Calculated properties

r2SCAN gives orthorhombic Y2Al3 (space group Immm, orthorhombic) a net magnetization of 0.19 μ_B/atom. r2SCAN+U predicts that cubic Rb4NaNi3F12 (space group Im-3m, cubic) has a net magnetization of 0.00 μ_B/atom. r2SCAN predicts that monoclinic Ba2PbOs3O12 (space group Cm, monoclinic) has a net magnetization of 0.00 μ_B/atom. r2SCAN+U predicts that orthorhombic BaCo2O4 (space group Pmmn, orthorhombic) has a net magnetization of 0.00 μ_B/atom. r2SCAN gives Sc6RuPd (space group I4/mmm) a net magnetization of 0.45 μ_B/atom. r2SCAN+U gives orthorhombic PbZnNiO4 (space group Imma, orthorhombic) a net magnetization of 0.00 μ_B/atom. As measured, YFe2 (Fd-3m) has a saturation moment per atom of 0.9667 μB (4.2 K, saturation magnetization). r2SCAN predicts that C15 YFe2 (space group Fd-3m, cubic) has a net magnetization of 1.23 μ_B/atom. r2SCAN+U predicts that triclinic AgCrF6 (space group P-1, triclinic) has a net magnetization of 0.12 μ_B/atom.